Computed values

In the lab, C12H12O4 (C2/m) at ambient pressure shows a volume of 9.20 Å³/atom (293 K, diffraction). PET-OMat-S+D3(BJ) (machine-learned potential) gives C<sub>12</sub>H<sub>12</sub>O<sub>4</sub> in #12 (at p = 4.5 GPa) a volume of 7.3 Å³/atom. HSEsol+SOC gives In1 La2 O2 in #139 a volume of 23.8 Å³/atom. r2SCAN predicts that Ga1 Rh1 Zr1 in #62 has a volume of 17.0 Å³/atom. N12 gives Ni7 O12 Sc1 in #204 (remark: doubtful) a volume of 8.7 Å³/atom. HSE12 gives Bi1 Ti1 in #198 a volume of 21.0 Å³/atom. LDA predicts that LiCoC4O4 in P-43m (at 4 GPa) has a volume of 15.4 Å³/atom. PET-OMat-S (machine-learned potential) predicts that Au3 Ba1 Ni2 in #191 has a volume of 19.6 Å³/atom. PET-OMat-S (machine-learned potential) predicts that Fe1 Mn3 Pt4 in #10 has a volume of 14.7 Å³/atom. rev-vdW-DF2 gives TeO2F2 in P4/mmm a volume of 18.5 Å³/atom. MACE-MPA-0 (machine-learned potential) gives Pb3 S5 Se2 Zn4 in #160 a volume of 26.4 Å³/atom. PBEsol predicts that Ge4 Pb5 Si7 in #6 has a volume of 25.6 Å³/atom. PBEsol predicts that In1 Ir1 Li1 Nb1 in #216 has a volume of 15.6 Å³/atom. EAM (force field) gives Co3 Cu2 Ni1 Pd2 in #115 a volume of 12.3 Å³/atom. LDA predicts that ZrTi4Te10 in P-3m1 has a volume of 25.7 Å³/atom. MACE-MPA-0 (machine-learned potential) gives ordered Cd<sub>0.75</sub>Zn<sub>0.25</sub>S<sub>0.5</sub>Te<sub>0.5</sub> in #160 a volume of 29.6 Å³/atom. r2SCAN predicts that Mg2 Pb1 Te4 Zn1 in #6 has a volume of 34.1 Å³/atom. PBEsol predicts that PtNi3 in I4/mmm (no spin) has a volume of 11.6 Å³/atom. When unstrained Mn3Si (Fm-3m) is measured, the volume is 11.71 Å³/atom (diffraction). MACE-MPA-0 (machine-learned potential) predicts that D03 Mn<sub>3</sub>Si (under uniaxial strain of -1% in the [111] direction) has a volume of 10.8 Å³/atom. LDA gives LiTaRuSi in F-43m a volume of 13.1 Å³/atom. When C2 La1 (I4/mmm) is measured, the volume is 16.95 Å³/atom (diffraction). HSE06 predicts that C2 La1 in #225 has a volume of 17.6 Å³/atom. In the lab, Cu1 Ga3 La1 (I4mm) shows a volume of 19.17 Å³/atom (293 K, diffraction). r2SCAN predicts that Cu1 Ga3 La1 in #107 has a volume of 19.1 Å³/atom. Experimentally, La1 Pt5 (P6/mmm) has a volume of 18.42 Å³/atom (diffraction). PBEsol predicts that La1 Pt5 in #191 has a volume of 18.3 Å³/atom. When WO3 (P21/c) at ambient pressure is measured, the volume is 13.22 Å³/atom (diffraction). MS-B86bl gives WO3 in Pm-3m (at 10 GPa) a volume of 13.5 Å³/atom. MACE-MPA-0 (machine-learned potential) predicts that Al3 As4 In4 P3 in #160 (at p = 6 GPa) has a volume of 23.7 Å³/atom.